Simulation summary

Calculations on Cs2IrF6 in Fm-3m (+1% biaxial strain in the (111) plane) with TM yield a largest spin moment on one atom of 0.726 μB.
Calculations on triclinic ReTe2Cl12 in P-1, no. 2 (ε_[001] = +2.4%, uniaxial) with rev-vdW-DF2 yield a largest spin moment on one atom of 2.190 μB, an energy relative to the unstrained cell of 0.566 meV/atom and a uniaxial stress, positive in tension of 0.427 GPa.
With MS-PBEl, we obtain for triclinic NiTa2Cl12 in P-1, no. 2 a largest spin moment on one atom of 1.584 μB.
Calculations on monoclinic Sr4CrFeO6 in C2/m, no. 12 (ε_[001] = -0.8%, uniaxial) with DFT-LDA yield a largest spin moment on one atom of 3.289 μB.
Experiment gives Sr3Fe3Si2NbO14 (P321) an ordered moment of 3.87 μB (for Fe, 1.8 K, neutron powder diffraction). With DFT (r2SCAN), we obtain for langasite-type Sr3Fe3Si2NbO14 (120° magnetically ordered state) (remark: doubtful: differences from other cells or methods may come from unequal k-meshes, smearings or other settings) a largest spin moment on one atom of 3.713 μB.
With DFT-LDA, we obtain for rhombohedral CoTiCl6 in R-3, no. 148 a largest spin moment on one atom of 2.420 μB.
Calculations on tetragonal EuHCl in P4/nmm, no. 129 (ε_[110] = -0.5%, uniaxial) with PBE0 yield a largest spin moment on one atom of 6.813 μB.
Calculations on trigonal V3S2Te4 in P3m1, no. 156 (ferromagnetically ordered) with hybrid DFT (HSE06) yield a largest spin moment on one atom of 1.473 μB.
Calculations on β-O in R-3m, no. 166 with HISS yield a largest spin moment on one atom of 0.659 μB.
With LDA+U, we obtain for trigonal LaNiO6I in P312, no. 149 a largest spin moment on one atom of 1.758 μB.
Calculations on trigonal Cs2LiCrBr6 in P-3m1, no. 164 (UUD spin structure) with DFT (r2SCAN) yield a largest spin moment on one atom of 2.936 μB and an energy relative to the parallel start of -0.183 meV per Cr atom.
With DFT (r2SCAN), we obtain for rhombohedral NiSnCl6 in R-3, no. 148 a largest spin moment on one atom of 1.579 μB.